- PdCoGeSi (space group No. 31): SevenNet-0 (machine-learned potential) (remark: doubtful: it relaxed to a cell whose proportions differ from the given one's by over 8%) atomic volume 13.9 Å^3/atom
- Ge3Si3C (space group No. 8), -1% uniaxial deformation along [001]: PBEsol atomic volume 17.9 Å^3/atom
- Ni2MnTl intermetallic (space group No. 225): PET-OMat-S (machine-learned potential) atomic volume 14.3 Å^3/atom
- w-boron nitride (space group No. 186): MS2 atomic volume 5.8 Å^3/atom; vs lab value: BN (F-43m): volume 5.91 Å³/atom (diffraction)
- InBN2 (space group No. 25): rev-vdW-DF2 atomic volume 12.5 Å^3/atom
- Al4ZrC4 (space group P-3m1), at 16 GPa: PBE atomic volume 11.0 Å^3/atom
- TiTa intermetallic (space group No. 65), under biaxial strain of -1% in the (010) plane: PBEsol atomic volume 16.9 Å^3/atom
- Zn6S5Te (space group No. 8), +2% uniaxial deformation along [100]: PBE atomic volume 21.8 Å^3/atom
- rutile niobium(IV) oxide, under 4 GPa pressure: PBE atomic volume 12.1 Å^3/atom; vs lab value: NbO2 (I41/a) at ambient pressure: volume 11.71 Å³/atom (diffraction)
- Au2AsPO8 (space group No. 5), under biaxial strain of +0.5% in the (001) plane: PBE atomic volume 16.0 Å^3/atom
- CoNi3Cu2Sn6 intermetallic (space group No. 164): MACE-MPA-0 (machine-learned potential) atomic volume 18.0 Å^3/atom
- hafnium titanium oxide Hf3TiO8 (space group No. 71), under biaxial strain of +1.5% in the (001) plane: PET-OMAD-S (machine-learned potential) atomic volume 12.1 Å^3/atom
- Na2HCl (space group R-3m), +1% biaxial strain in the (0001) plane: PBEsol atomic volume 18.6 Å^3/atom
- Ga3P2As (space group P3m1): GFN1-xTB (tight binding) atomic volume 23.0 Å^3/atom
- hafnium zirconium molybdenum nitride HfZrMoN3 (space group No. 156), under biaxial strain of -2.4% in the (0001) plane: LDA atomic volume 10.4 Å^3/atom
- InMo6Se8 Chevrel phase: PET-OMat-S (machine-learned potential) atomic volume 21.4 Å^3/atom
- CdZnSeTe (space group No. 25), +1% uniaxial deformation along [010]: PET-OMat-S (machine-learned potential) atomic volume 29.8 Å^3/atom
- titanium molybdenum nitride Ti2MoN3 (space group No. 71), under 8 GPa pressure: PBE atomic volume 9.5 Å^3/atom
- palladium nickel silicide PdNiSi (space group No. 156), +1% uniaxial deformation along [1-100]: r2SCAN (remark: doubtful: it relaxed to a cell whose proportions differ from the given one's by over 8%) atomic volume 13.2 Å^3/atom
- W6Mo intermetallic (space group No. 69), under biaxial strain of +2% in the (010) plane: GFN1-xTB (tight binding) atomic volume 17.7 Å^3/atom
- epsilon-tantalum mononitride (space group No. 189), under biaxial strain of +2% in the (0001) plane: PET-OMat-S (machine-learned potential) atomic volume 11.9 Å^3/atom; vs lab value: unstrained TaN (P-62m): volume 11.34 Å³/atom (diffraction)
- Ti3MoRuCo intermetallic (space group No. 99): MACE-MPA-0 (machine-learned potential) atomic volume 14.5 Å^3/atom
- wurtzite CuI (space group P63mc): PBEsol atomic volume 26.2 Å^3/atom; vs lab value: volume 28.51 Å³/atom (diffraction)
- strontium titanium tin oxide Sr2TiSnO6 (space group No. 124): PBE atomic volume 12.9 Å^3/atom
- B2 LaMg (space group Pm-3m): r2SCAN atomic volume 31.3 Å^3/atom; vs lab value: volume 31.17 Å³/atom (diffraction)
- trisodium trithioarsenite (space group No. 161): PBEsol atomic volume 21.5 Å^3/atom; vs lab value: Na3AsS3 (P213): volume 22.45 Å³/atom (diffraction)
- TiRu3CN3 (space group P3m1): PBE atomic volume 10.4 Å^3/atom
- MoWO6 (space group P4mm): PET-MAD-S 1.6 (machine-learned potential) atomic volume 14.1 Å^3/atom
- TiSi2C2Sn (space group Imm2): PBEsol atomic volume 14.7 Å^3/atom
- Fe4TeSO12 (space group Cmmm): PET-OMat-S (machine-learned potential) atomic volume 10.4 Å^3/atom
- tin hafnium oxide SnHfO4 (space group No. 113): PBE atomic volume 12.7 Å^3/atom
- Li4RuIrO6 (space group C2), +2.4% biaxial strain in the (010) plane: PET-OMat-S+D3(BJ) (machine-learned potential) atomic volume 9.0 Å^3/atom